CuPt-ordered InGaP2 in R3m; r2SCAN; elastic constant C44 38.12 GPa; Poisson's ratio (Hill average) 0.262; longitudinal speed of sound in a polycrystal 5.455 km/s; transverse speed of sound in a polycrystal 3.099 km/s; elastic Debye temperature 360.7 K
NaBiSn2O6 in R3; MACE-MPA-0 (machine-learned potential); elastic constant C44 58.55 GPa; highest zone-centre vibration of the computed cell 657.4 cm⁻¹; Poisson's ratio (Hill average) 0.277; longitudinal speed of sound in a polycrystal 5.150 km/s; transverse speed of sound in a polycrystal 2.860 km/s; elastic Debye temperature 399.2 K
Cd2TiSnO6 in No. 146; MACE-MPA-0 (machine-learned potential); elastic constant C44 23.91 GPa
InGaAl2Sb4 in No. 160; PET-MAD-S 1.6 (machine-learned potential); elastic constant C44 21.48 GPa
GaAlNP in No. 156; PET-MAD-S 1.6 (machine-learned potential); elastic constant C44 52.70 GPa; Poisson's ratio (Hill average) 0.271; Vickers hardness (empirical estimate) 8.953 GPa; longitudinal speed of sound in a polycrystal 7.048 km/s; transverse speed of sound in a polycrystal 3.949 km/s; elastic Debye temperature 525.2 K
AgInTe2 in P-4m2; PBEsol; elastic constant C44 19.57 GPa; Poisson's ratio (Hill average) 0.361; longitudinal speed of sound in a polycrystal 3.234 km/s; transverse speed of sound in a polycrystal 1.506 km/s; elastic Debye temperature 157.4 K [experiment: AgInTe2 (I-42d): Debye temperature 155.9 K (extrapolated to 0 K); AgInTe2 (diamond-like, I-42d): longitudinal speed of sound 3.159 km/s (ceramic, ultrasonic resonance interference), transverse speed of sound 1.516 km/s (ceramic, ultrasonic resonance interference)]
Hf2GeSiO8 in No. 82; MACE-MPA-0 (machine-learned potential); elastic constant C44 76.53 GPa; highest zone-centre vibration of the computed cell 805.3 cm⁻¹; Poisson's ratio (Hill average) 0.311; longitudinal speed of sound in a polycrystal 6.669 km/s; transverse speed of sound in a polycrystal 3.494 km/s; elastic Debye temperature 535.5 K
LaNO4 in No. 141; MACE-MPA-0 (machine-learned potential); elastic constant C44 28.42 GPa; Poisson's ratio (Hill average) 0.391; longitudinal speed of sound in a polycrystal 4.987 km/s; transverse speed of sound in a polycrystal 2.113 km/s; elastic Debye temperature 304.9 K
Sn2GeSi in No. 166; GFN1-xTB (tight binding); elastic constant C44 15.70 GPa
YSc2InN4 in No. 119; PET-OMat-S (machine-learned potential); elastic constant C44 124.9 GPa; Poisson's ratio (Hill average) 0.225; longitudinal speed of sound in a polycrystal 7.461 km/s; transverse speed of sound in a polycrystal 4.445 km/s; elastic Debye temperature 626.9 K
NaLiNb2O6 in No. 146; PBEsol; elastic constant C44 23.04 GPa; Poisson's ratio (Hill average) 0.300; longitudinal speed of sound in a polycrystal 5.569 km/s; transverse speed of sound in a polycrystal 2.977 km/s; elastic Debye temperature 433.5 K
PdS in No. 131; r2SCAN; elastic constant C44 12.80 GPa; Poisson's ratio (Hill average) 0.409; longitudinal speed of sound in a polycrystal 4.789 km/s; transverse speed of sound in a polycrystal 1.875 km/s; elastic Debye temperature 237.8 K